{"compound": "Nb2VCN2", "space_group": "Cm", "method": "PBEsol+DMFT", "max. long-lived d moment (PM state) [μ_B]": 0.208, "max. instantaneous d moment [μ_B]": 1.714, "quasiparticle mass enhancement": 1.177}
{"compound": "Ti₂CuPd₅", "space_group": "I4/mmm", "system": "(001) in-plane biaxial strain of -1.2%", "method": "GGA-PBEsol", "spin polarization near the Fermi level [%]": 45.56, "largest local magnetic moment (spin contribution) [μ_B]": 0.369, "elastic strain energy [meV atom⁻¹]": 3.380, "average in-plane stress (σ_xx + σ_yy)/2 (tensile > 0) [GPa]": -3.288}
{"compound": "ScZrBi", "space_group": "I4/mmm", "method": "TM", "formation energy [eV atom⁻¹]": -0.56}
{"compound": "TiVC", "space_group": "I4₁md", "method": "r2SCAN+SOC", "formation energy [eV atom⁻¹]": -0.63}
{"compound": "MnCu₂Al Heusler alloy", "measured": "ordered moment = 3.7 μB (for Mn, 77 K, neutron diffraction)", "method": "AM05", "near-Fermi-level density of states (DOS, window half-width ≈ 0.2 eV) [states/eV per atom]": 0.344, "average Fermi velocity [10⁵ m/s]": 7.347, "spin polarization near the Fermi level [%]": -0.66, "largest local magnetic moment (spin contribution) [μ_B]": 3.308}
{"compound": "RbZnAs", "space_group": "P4/nmm", "method": "HSE06", "formation energy [eV atom⁻¹]": -0.49}
{"compound": "HfTiSnO₆", "space_group": "P312", "method": "HISS", "calculated bandgap [eV]": 4.47}
{"compound": "Zn2CdHgS4", "space_group": "P-42m", "method": "Stillinger-Weber (force field)", "V/N [Å³ per atom]": 22.2}
{"compound": "FrNiH", "space_group": "Cmcm", "method": "PET-MAD-S 1.6 (machine-learned potential)", "lowest zone-centre optic mode frequency (negative when imaginary) [cm⁻¹]": 34.20}
{"compound": "LaRh₂Si₂N", "space_group": "I4/mmm", "method": "GGA-PBEsol", "V/N [Å³ per atom]": 15.6}
{"compound": "BiGaS₃", "space_group": "P2₁/m", "method": "GGA-PBEsol", "transverse sound velocity v_t of the polycrystalline aggregate [km s⁻¹]": 1.347, "elastic Debye temperature θ_D [K]": 152.6}
{"compound": "Ba4Mg2BiAsSb2", "space_group": "Pm", "method": "GGA-PBEsol", "remark": "without LO-TO splitting", "highest Γ-point phonon frequency [cm⁻¹]": 261}
{"compound": "W₂SiP", "space_group": "P4mm", "method": "HSE06", "formation energy [eV atom⁻¹]": -0.29}
{"compound": "NaCu₄P₃", "space_group": "R3̄m", "method": "GGA-PBEsol", "remark": "without LO-TO splitting", "highest Γ-point phonon frequency [cm⁻¹]": 338}
{"compound": "W₃NbC₂Si₂", "space_group": "P3m1", "method": "PET-OMat-S (machine-learned potential)", "lowest zone-centre optic mode frequency (negative when imaginary) [cm⁻¹]": 70.79}
{"compound": "RuGaGe", "space_group": "F4̄3m", "method": "HISS", "bulk modulus [GPa]": 156}
{"compound": "Zr3Se4Te2", "space_group": "P-3m1", "method": "rVV10", "formation energy [eV atom⁻¹]": -1.15}
{"compound": "wurtzite boron monophosphide", "system": "(112̄0) in-plane biaxial strain of +0.75%", "measured": "unstrained BP (F-43m): density = 2.9 g/cm³", "method": "HSE06", "cell parameter a [angstrom]": 3.200, "cell parameter along the c axis [angstrom]": 5.317, "mass per unit volume [g/cc]": 2.957, "average nearest-neighbor distance [angstrom]": 1.959, "minimum first-shell coordination distance d_min of P [angstrom]": 1.959, "maximum first-shell P–neighbour separation r_max [angstrom]": 1.989}
{"compound": "Ca₂AgZn", "space_group": "P4/mmm", "method": "GGA-PBEsol", "C33 [GPa]": 56.86, "C44 [GPa]": 26.44, "Drude plasma energy ħω_p averaged over directions [eV]": 5.907, "unscreened plasma energy in the basal plane [eV]": 5.979, "Drude plasma energy ħω_p along the c axis [eV]": 5.761, "product of resistivity and electron mean free path, averaged over directions [10⁻¹⁶ Ω m²]": 9.970}
{"compound": "WRu₃C₄", "space_group": "R3m", "method": "HSE06", "remark": "without LO-TO splitting", "highest Γ-point phonon frequency [cm⁻¹]": 785}
{"compound": "Ge2C3", "space_group": "I-4m2", "method": "GGA-PBEsol", "formation energy [eV atom⁻¹]": 0.66}
{"compound": "Sr₂ZnIn₃", "space_group": "Cm", "method": "MACE-MPA-0 (machine-learned potential)", "bulk modulus [GPa]": 33}
{"compound": "In5Ga2N7", "space_group": "R3m", "method": "HSE06", "calculated lowest direct bandgap [eV]": 0.785}
{"compound": "stannite copper cadmium germanium selenide", "measured": "band gap = 1.2 eV (tetragonal stannite, single crystal, 300 K, optical absorption)", "method": "HSE06", "calculated bandgap [eV]": 0.87}